Computed values

TaPt₄ (space group I4/m, No. 87) | DFT (PBEsol) | second-order elastic constant C33 393.2 GPa | second-order elastic constant C44 138.6 GPa | ν (Hill average) 0.336 | longitudinal wave velocity of the polycrystalline aggregate 4.540 km s⁻¹ | speed of sound (shear waves, polycrystal) 2.258 km s⁻¹ | Debye temperature from elastic constants 303.7 K
Al₃AsSb₂ (space group P6₃mc, No. 186) | DFT (PBEsol) | second-order elastic constant C33 121.5 GPa | second-order elastic constant C44 24.39 GPa | ν (Hill average) 0.277 | empirical-model Hv 4.597 GPa | longitudinal wave velocity of the polycrystalline aggregate 4.919 km s⁻¹ | speed of sound (shear waves, polycrystal) 2.733 km s⁻¹
LaRhSb2 (space group P4/nmm) | DFT (PBEsol) | second-order elastic constant C33 97.57 GPa | second-order elastic constant C44 49.18 GPa | ν (Hill average) 0.288 | longitudinal wave velocity of the polycrystalline aggregate 3.961 km s⁻¹ | speed of sound (shear waves, polycrystal) 2.161 km s⁻¹ | Debye temperature from elastic constants 248.1 K
CaY₂GaO (space group P4/mmm, No. 123) | r2SCAN meta-GGA | second-order elastic constant C33 147.6 GPa | second-order elastic constant C44 55.13 GPa | ν (Hill average) 0.209 | longitudinal wave velocity of the polycrystalline aggregate 5.691 km s⁻¹ | speed of sound (shear waves, polycrystal) 3.450 km s⁻¹ | Debye temperature from elastic constants 413.1 K
TiWCr₂N₂ (space group P4mm, No. 99) | DFT (PBEsol) | second-order elastic constant C33 573.3 GPa | second-order elastic constant C44 141.4 GPa | ν (Hill average) 0.258 | longitudinal wave velocity of the polycrystalline aggregate 7.557 km s⁻¹ | speed of sound (shear waves, polycrystal) 4.314 km s⁻¹ | Debye temperature from elastic constants 657.3 K
VZn₂Ga (space group P4/mmm, No. 123) | r2SCAN meta-GGA | second-order elastic constant C33 235.5 GPa | second-order elastic constant C44 92.32 GPa | ν (Hill average) 0.239 | longitudinal wave velocity of the polycrystalline aggregate 5.711 km s⁻¹ | speed of sound (shear waves, polycrystal) 3.346 km s⁻¹ | Debye temperature from elastic constants 461.7 K
Ag₂AlBO₄ (space group I4̄, No. 82) | DFT (PBEsol) | second-order elastic constant C33 184.2 GPa | second-order elastic constant C44 41.84 GPa | ν (Hill average) 0.386 | longitudinal wave velocity of the polycrystalline aggregate 5.876 km s⁻¹ | speed of sound (shear waves, polycrystal) 2.537 km s⁻¹ | Debye temperature from elastic constants 386.6 K
InCrO₃ (space group R3̄, No. 148) | DFT (PBEsol) | second-order elastic constant C33 254.8 GPa | second-order elastic constant C44 78.88 GPa | largest on-site spin moment 2.522 Bohr magnetons | ν (Hill average) 0.324 | longitudinal wave velocity of the polycrystalline aggregate 6.782 km s⁻¹ | speed of sound (shear waves, polycrystal) 3.463 km s⁻¹ [experiment: InCrO3 (Pnma): ordered moment = 2.5 μB (for Cr, 1.5 K, neutron powder diffraction)]
Sc₃Ru₂Pt (space group P4/mmm, No. 123) | DFT (PBEsol) | second-order elastic constant C33 258.3 GPa | second-order elastic constant C44 57.12 GPa | ν (Hill average) 0.324 | longitudinal wave velocity of the polycrystalline aggregate 5.157 km s⁻¹ | speed of sound (shear waves, polycrystal) 2.631 km s⁻¹ | Debye temperature from elastic constants 346.5 K
Mg2Ir2Si (space group P4/mbm) | DFT (PBEsol) | second-order elastic constant C33 184.7 GPa | second-order elastic constant C44 45.80 GPa | ν (Hill average) 0.347
ordered CdS₀.₅Te₀.₅ (space group I4̄2d, No. 122) | DFT (PBEsol) | second-order elastic constant C33 62.35 GPa | second-order elastic constant C44 22.97 GPa | ν (Hill average) 0.360 | longitudinal wave velocity of the polycrystalline aggregate 3.606 km s⁻¹ | speed of sound (shear waves, polycrystal) 1.685 km s⁻¹ | Debye temperature from elastic constants 183.6 K
Ru₂NiAl₂ (space group I4mm, No. 107) | DFT (PBEsol) | second-order elastic constant C33 299.4 GPa | second-order elastic constant C44 133.8 GPa | ν (Hill average) 0.302 | longitudinal wave velocity of the polycrystalline aggregate 6.516 km s⁻¹ | speed of sound (shear waves, polycrystal) 3.471 km s⁻¹ | Debye temperature from elastic constants 495.0 K
Ti4Ag3 (space group I4/mmm) | DFT (PBEsol) | second-order elastic constant C33 161.0 GPa | second-order elastic constant C44 69.26 GPa | ν (Hill average) 0.327 | longitudinal wave velocity of the polycrystalline aggregate 5.049 km s⁻¹ | speed of sound (shear waves, polycrystal) 2.562 km s⁻¹ | Debye temperature from elastic constants 335.2 K
ordered Ba₀.₅Ca₀.₅AgAs (space group P3̄m1, No. 164) | vdW-DF2 | second-order elastic constant C33 57.37 GPa | second-order elastic constant C44 18.43 GPa | ν (Hill average) 0.290
TaMo2CN2 (space group P-6m2) | DFT (PBEsol) | second-order elastic constant C33 858.9 GPa | second-order elastic constant C44 222.1 GPa | ν (Hill average) 0.229 | longitudinal wave velocity of the polycrystalline aggregate 7.912 km s⁻¹ | speed of sound (shear waves, polycrystal) 4.689 km s⁻¹ | Debye temperature from elastic constants 712.5 K
Ca₃Ni₇Si₂ (space group R3̄m, No. 166) | r2SCAN meta-GGA | second-order elastic constant C33 209.3 GPa | second-order elastic constant C44 53.43 GPa | ν (Hill average) 0.296 | longitudinal wave velocity of the polycrystalline aggregate 5.633 km s⁻¹ | speed of sound (shear waves, polycrystal) 3.033 km s⁻¹ | Debye temperature from elastic constants 412.6 K